DFT results

Within PBE, the neutral C interstitial in Be₄ReGa (F4̄3m, no. 216) (cell size N_atoms = 24) is found to have a density of states within about 0.4 eV of the Fermi energy of 0.353 states/eV per atom.
ordered Ta₀.₅Nb₀.₅MoAs₄ (P1, no. 1) was studied in optB88-vdW, where its density of states within about 0.4 eV of the Fermi energy equals 0.423 states/eV per atom.
Within PBE+D3(BJ), a Ga-for-Sn substitution in TiSnSe₄ (P2/m, no. 10) (1 out of 4) is found to have a density of states within about 0.4 eV of the Fermi energy of 0.370 states/eV per atom.
In the lab, Fe2GeO4 (Fd-3m) shows an ordered moment of 3 μB (for Fe, give or take 0.1, in a non-coplanar order with six propagation vectors, by neutron diffraction, on a single crystal). iron(II) orthogermanate (Fd3̄m, no. 227) was studied in LDA, where its density of states within about 0.4 eV of the Fermi energy equals 0.453 states/eV per atom, its DOS spin polarization near E_F equals -98.44 % and its largest atomic spin magnetic moment equals 3.372 Bohr magnetons.
A neutral N-on-C antisite in TiW2CN2 (P-6m2) (24-atom cell) was studied in r2SCAN, where its density of states within about 0.4 eV of the Fermi energy equals 0.176 states/eV per atom.
A neutral missing C atom in Ge₂SiC (P3m1, no. 156) (cell size N_atoms = 36) was studied in GFN1-xTB (tight binding), where its density of states within about 0.4 eV of the Fermi energy equals 0.226 states/eV per atom.
A Hg-for-Ga substitution (site 1 of 4) in ordered Al₀.₅In₀.₅GaNAs (Pmm2, no. 25) (x_Hg = 12.5%) was studied in PBEsol, where its density of states within about 0.4 eV of the Fermi energy equals 0.178 states/eV per atom.
A Ga-for-Cd substitution (next to 6 Se) in Cd₂SnSSe₂ (P3m1, no. 156) (x_Ga = 25%) was studied in SCAN, where its density of states within about 0.4 eV of the Fermi energy equals 0.189 states/eV per atom.
ordered CdTe₀.₅Se₀.₅ (P4/mmm, no. 123) was studied in PBE (remark: doubtful), where its density of states within about 0.4 eV of the Fermi energy equals 0.256 states/eV per atom.
ruthenium monoaluminide (R3̄m, no. 166) (biaxially strained by -1.5% in the (111) plane) was studied in PBEsol, where its density of states within about 0.4 eV of the Fermi energy equals 0.712 states/eV per atom.
A C-for-N substitution (next to 3 Hf and 3 Ti) in HfZrTiN₃ (P3m1, no. 156) (1 out of 12) was studied in PBEsol, where its density of states within about 0.4 eV of the Fermi energy equals 0.323 states/eV per atom.
Within LDA, a neutral Co interstitial in CoNi2S4 (I41/amd) (28-atom cell) is found to have a density of states within about 0.4 eV of the Fermi energy of 0.523 states/eV per atom.